First-principles data

| Formula | Space group | System | Theory | Remark | Result | experimental value |
|---|---|---|---|---|---|---|
| CaGe2O5 | Pbam | Zn substituting for Ge (6-fold site), 1 in 8 | r²SCAN+D3(BJ) | - | substitution energy E_sub 4.40 eV | - |
| Sn2Cr3Se8 | No. 12 | neutral chromium vacancy (VCr) (site 1 of 2), 26-atom cell | MS0 | - | density of states within about 0.4 eV of the Fermi energy 0.354 states/eV per atom; spin polarisation near the Fermi level 29.51 %; total spin magnetic moment of the cell 13.98 Bohr magnetons; largest local magnetic moment (spin contribution) 3.044 Bohr magnetons | - |
| IrAl3 | P63/mmc | - | DFT (PBEsol) | - | atomic volume 15.3 Å³/atom | - |
| Lu2SiO5 | P21/c | S substituting for O (site 2 of 5), 1 in 20 | r2SCAN meta-GGA | - | substitution energy E_sub 3.62 eV | - |
| NiAs-type TiSe | P63/mmc | (11-20) surface, 8.4 Å film | r2SCAN meta-GGA | - | avg. NN distance r_NN 2.503 Å; distance between the top and bottom atomic planes of the slab 7.244 Å; minimum nearest-neighbour distance 2.408 Å | - |
| WMo2Cr | No. 216 | (110) surface, 6.5 Å film | r2SCAN meta-GGA | doubtful | surface energy σ 3.09 J m-2 | - |
| RhAg2Zn3 | P4/mmm | - | BEEF-vdW | - | density of states within about 0.4 eV of the Fermi energy 0.286 states/eV per atom | - |
| CsHS | No. 87 | antimony dopant on a sulfur site (SbS), 1 in 8 | r2SCAN meta-GGA | - | total spin magnetic moment of the cell 1 Bohr magnetons; largest local magnetic moment (spin contribution) 0.342 Bohr magnetons | - |
| BaRh2F12 | No. 2 | - | HSE06+D3(BJ) | - | total magnetic moment per atom 0.27 Bohr magnetons per atom | - |
| Na2SrSnCl6 | No. 146 | calcium dopant on a sodium site (CaNa) (site 1 of 2), 1 in 8 | r2SCAN meta-GGA | - | total spin magnetic moment of the cell 1 Bohr magnetons; largest local magnetic moment (spin contribution) 0.121 Bohr magnetons | - |
| CdHg3S2Te2 | R3m | (11-20) surface, 6.6 Å film | r2SCAN meta-GGA | - | avg. NN distance r_NN 2.619 Å; distance between the top and bottom atomic planes of the slab 5.175 Å; minimum nearest-neighbour distance 2.473 Å | - |
| ilmenite-type CuVO3 | No. 148 | - | GW (G0W0 from HSE06) | - | calculated band gap 0.87 eV | - |
| Pt4SeS3 | Pm-3m | - | HSE06 hybrid DFT | doubtful: it includes the strain energy of another functional's geometry | formation energy from the elements 0.04 eV per atom | - |
| PbSnO3 | No. 148 | - | r²SCAN+rVV10 | - | calculated smallest valence-to-conduction band gap at the same k-point 3.558 eV | PbSnO3 (Fd-3m): band gap 2.8 eV (powder, UV-vis diffuse reflectance) |
| Ca3Au4Ge2 | No. 12 | (001) surface, 15.9 Å film | DFT (PBEsol) | doubtful: this method may have relaxed the cell to another structure than the given one | work function Φ 3.27 eV | - |
| Ru2B3 | No. 194 | sodium dopant on a ruthenium site (NaRu), 1 in 16 | r2SCAN meta-GGA | - | substitution energy E_sub 5.04 eV | - |
| cubic ZnO2 | - | copper dopant on a zinc site (CuZn), 1 in 16 | PBEsol+SOC | - | total spin magnetic moment of the cell 0.997 Bohr magnetons; largest local magnetic moment (spin contribution) 0.511 Bohr magnetons; largest orbital moment magnitude on any atom 0.062 Bohr magnetons | - |
| LiTl2TiCl6 | R-3 | (10-10) surface, 4.0 Å film | r2SCAN meta-GGA | - | CBM depth below vacuum 3.74 eV | - |
| MgPb2SSe2 | P3m1 | (11-20) surface, 10.2 Å film | DFT (PBEsol) | - | E_vac − E_VBM 4.54 eV | - |
| In4Al3P2As5 | No. 1 | silicon dopant on an arsenic site (SiAs) (site 2 of 5), 1 in 10 | r2SCAN meta-GGA | - | unit-cell edge length a 4.092 Å; cell parameter along the b axis 7.163 Å; cell parameter along the c axis 12.56 Å; doped-site bond distance d_avg, averaged over the 4 nearest neighbours 2.537 Å; relative change in mean atomic volume -0.100 % | - |
| Lu5Sn3O | No. 69 | nitrogen dopant on an oxygen site (NO), 1 in 4 | DFT (PBEsol) | - | density of states within about 0.4 eV of the Fermi energy 0.570 states/eV per atom | - |
| TaW3N4 | P-6m2 | - | DFT (PBEsol) | - | density of states within about 0.2 eV of the Fermi energy 0.417 states/eV per atom; shear modulus (VRH average) 187.5 GPa; Hill-averaged Young's modulus 485.3 GPa; C11 665.9 GPa; C12 213.6 GPa; C13 260.0 GPa | - |
| CaPtSb | No. 62 | - | HSE06 hybrid DFT | - | density of states within about 0.4 eV of the Fermi energy 0.317 states/eV per atom | - |
| Zn2SSe | No. 6 | neutral sulfur-on-selenium antisite defect (SSe) (site 3 of 3), 24-atom cell, from the pure elements | r2SCAN meta-GGA | - | formation energy E_f -0.27 eV | - |
| Pd5Zn | No. 189 | (10-10) surface, 8.2 Å film | r²SCAN+D3(BJ) | - | density of states within about 0.2 eV of the Fermi energy 1.533 states/eV per atom | - |
| VPtSe3Te | No. 6 | 2D form, 1 layer | r2SCAN meta-GGA | doubtful: it includes the strain energy of another functional's geometry | formation energy from the elements -0.56 eV per atom | - |
| Pt5NiGeSi2 | No. 119 | (100) surface, 5.8 Å film | PET-OMat-S (machine-learned potential) | doubtful: the cell's symmetry or starting geometry may have kept it from a lower structure | surface energy σ 1.33 J m-2 | - |
| Hg2Zn3S4Se | No. 119 | neutral native zinc interstitial (Zn_i), 30-atom cell, from the pure elements | HSE06 hybrid DFT | - | formation energy E_f 1.90 eV | - |
| chalcopyrite AgInS2 | No. 122 | - | WC | - | bulk modulus B 66 GPa | bulk modulus 54.1 GPa (chalcopyrite) |
| Sr2CaMgCl8 | No. 71 | - | DFT (PBEsol) | - | static relative permittivity 7.8 | - |
| Ru2Co3 | - | thin film exposing the (100) face, about 11 Å thick ({211} on the underlying cubic axes), with Cu for the outermost Ru | HSE06 hybrid DFT | doubtful | work function Φ 4.32 eV | - |
| MoCo2Pt | No. 119 | - | r2SCAN meta-GGA | - | formation energy from the elements -0.07 eV per atom | - |